| Compound | Symmetry | System | observed | Theory | Remark | Result |
|---|---|---|---|---|---|---|
| AlGa5P6 | Cm, monoclinic | under biaxial strain of -1% in the (001) plane | - | DFT (PBEsol) | - | volume 19.8 Å³/atom |
| B2 RhMn | - | - | - | optB88-vdW | - | bulk modulus 187 GPa |
| Sn6Cu5Au | P-3m1, trigonal | P = 2 GPa | - | DFT (r2SCAN) | - | change in volume -2.106 % |
| ordered Al0.5Ga1.5O3 | Cm, monoclinic | under biaxial strain of +0.75% in the (001) plane | Al0.5Ga1.5O3 (alloy, monoclinic beta, C2/m): band gap = 5.15 eV (film, XPS energy loss onset) | HSE06@PBE | - | calculated smallest direct gap 4.419 eV |
| CuPtAsS2 | Cmc21, orthorhombic | [010] axis strained by +2.4%, remaining dimensions unchanged | - | optB88-vdW | doubtful | density of states within about 0.2 eV of the Fermi level 0.107 states/eV per atom |
| Sc2InN3 | P-3m1 | - | - | GW (G0W0@PBE) | - | calculated smallest direct gap 3.125 eV |
| layered NiLiO2 | R-3m, rhombohedral | under biaxial strain of +1.5% in the (0001) plane | - | DFT (PBEsol) | doubtful: the average over energy may be far from the value at the Fermi level itself, and can even change the other way | density of states within about 0.2 eV of the Fermi level 0.601 states/eV per atom |
| In2SbBi | P4mm, tetragonal | P = 1.5 GPa | - | PBE+D3(BJ) | - | density of states at the Fermi level 0.297 states/eV per atom |
| ordered GeS0.5Se1.5 | - | ultrathin sheet | - | DFT (PBEsol) | - | work function 5.73 eV |
| GeHf2O6 | C222, orthorhombic | - | - | DFT (PBEsol) | - | density 4.386 g/cm³; mean distance to the nearest neighbour 1.840 Å; lattice constant a 6.029 Å; lattice constant b 10.12 Å; lattice constant c 6.520 Å; mean distance from the Hf site to its 4 nearest neighbours 1.943 Å |
| ZrHfGe2O8 | Cm, monoclinic | lattice parameters set to HfZrTi2O8 values | - | DFT (PBEsol) | without LO-TO splitting | highest zone-center phonon 813 cm-1 |
| epsilon-Ti2N | P42/mnm, tetragonal | - | formation enthalpy = -1.373 eV/atom (handbook value quoted as experimental) | rSCAN | doubtful: it includes the strain energy of another functional's geometry | formation energy -1.48 eV/atom |